Simulation summary

PBE+D3(BJ) predicts that SnReS2Se2 in P3m1 (-3% strain along the [11-20] axis, no transverse cell relaxation) has a ⟨dNN⟩ of 2.523 Å, a shortest Sn nearest-neighbour distance of 2.553 Å and a distance from tin to the furthest atom in its first coordination sphere of 2.714 Å.

PBEsol gives H2InFeSe4 in Pm an E_form of -0.14 eV per atom.

As measured, Ga2AlN3 (alloy, P63mc) has a band gap of 4.09 eV (film, photoluminescence peak). LDA+SOC gives Ga2AlN3 in P3m1 (+4.5% biaxial strain in (0001), no Poisson relaxation) a calculated energy band gap of 1.75 eV.

PBE+U predicts that Hf2ZrTiSe8 in I-4 has a cell volume per atom of 24.4 Å³ per atom.

r2SCAN gives Pd2NiSi6 in I4/mmm an E_form of -0.21 eV per atom.

MACE-MPA-0 (machine-learned potential) predicts that Al5P3As2 in R3m has a bulk modulus B0 of 91 GPa.

Experimentally, unstrained MnPS3 (monoclinic layered, antiferromagnetic, C2/m) has an ordered moment of 4.43 μB (for Mn, neutron powder diffraction). r2SCAN gives manganese phosphorus trisulfide (MnPS3) in C2/m (+1.5% axial strain in the [010] direction) a maximum site-projected spin moment of 4.362 μ_B.

r2SCAN predicts that Ag2HCl in R-3m has an E_form of -0.13 eV per atom.